First-principles data

Q: What does HSE06 give for MgPd2Zn3 (space group P6/mmm)?
A: The incompressibility is 100 GPa.

Task: estimate the PBEsol result for monoclinic AgHgAlTe<sub>3</sub> (space group #8).
Answer: incompressibility 46 GPa

Task: estimate the MACE-MPA-0 (machine-learned potential) result for monoclinic TaIr<sub>5</sub> (space group #12).
Answer: incompressibility 372 GPa

Task: estimate the PBEsol result for monoclinic Lu<sub>3</sub>ScN<sub>2</sub>O<sub>3</sub> (space group #8).
Answer: incompressibility 134 GPa

Q: What does rVV10 give for monoclinic Hf<sub>2</sub>SnS<sub>4</sub>Se<sub>2</sub> (space group #8)?
A: The incompressibility is 35 GPa.

Task: estimate the PBEsol result for tetragonal Hf<sub>5</sub>TiFe<sub>4</sub>Ni<sub>2</sub> (space group #139).
Answer: incompressibility 180 GPa

Task: estimate the PET-OMat-S (machine-learned potential) result for Sn5Ge4C3 (space group Cm).
Answer: incompressibility 46 GPa

Q: What does PBEsol give for orthorhombic YCuHfS<sub>4</sub> (space group #74)?
A: The incompressibility is 81 GPa.

Q: What does PET-OMAD-S (machine-learned potential) give for monoclinic Sc<sub>2</sub>In<sub>3</sub>GaN<sub>6</sub> (space group #12)?
A: The incompressibility is 182 GPa.

Task: estimate the PET-OMat-S (machine-learned potential) result for orthorhombic Mg<sub>2</sub>Pd<sub>2</sub>Ga (space group #71).
Answer: incompressibility 81 GPa

Q: What does PET-OMat-S (machine-learned potential) give for AgHg2GaSe4 (space group I-42m)?
A: The incompressibility is 45 GPa.

Task: estimate the PET-MAD-S 1.6 (machine-learned potential) result for orthorhombic V<sub>5</sub>Cu (space group #65).
Answer: incompressibility 162 GPa

Q: What does PET-OMAD-S (machine-learned potential) give for LiInO2 (space group P3m1)?
A: The incompressibility is 102 GPa.

Task: estimate the rVV10 result for trigonal TlSiTe<sub>3</sub> (space group #162).
Answer: incompressibility 29 GPa

Task: estimate the PBEsol result for HfNbW2C4 (space group Pmm2).
Answer: incompressibility 335 GPa

Q: What does PBEsol give for Pt4Cu (space group I4/mmm)?
A: The incompressibility is 262 GPa.

Task: estimate the PET-OMAD-S (machine-learned potential) result for tetragonal MgSc<sub>2</sub>Sn (space group #123).
Answer: incompressibility 61 GPa

Q: What does PET-MAD-S 1.6 (machine-learned potential) give for rhombohedral BaRhAg<sub>2</sub> (space group #160)?
A: The incompressibility is 46 GPa.

Q: What does PET-OMAD-S (machine-learned potential) give for chalcopyrite copper indium sulfide?
A: The incompressibility is 72 GPa.
Experimentally, it has a bulk modulus of 75 GPa.

Q: What does MACE-MPA-0 (machine-learned potential) give for tetragonal Ru<sub>4</sub>NiAu (space group #123)?
A: The incompressibility is 192 GPa.

Q: What does SevenNet-l3i5 (machine-learned potential) give for tetragonal Sr<sub>2</sub>SiO<sub>4</sub> (strontium orthosilicate) (space group #139)?
A: The incompressibility is 130 GPa.

Q: What does PET-OMat-S (machine-learned potential) give for tetragonal VZrTaO<sub>6</sub> (space group #102)?
A: The incompressibility is 201 GPa.

Q: What does HSE06 give for trigonal Tl<sub>2</sub>SnSTe<sub>2</sub> (space group #156)?
A: The incompressibility is 20 GPa.

Task: estimate the MACE-MPA-0 (machine-learned potential) result for Zr2NbIn (space group P4/mmm).
Answer: incompressibility 101 GPa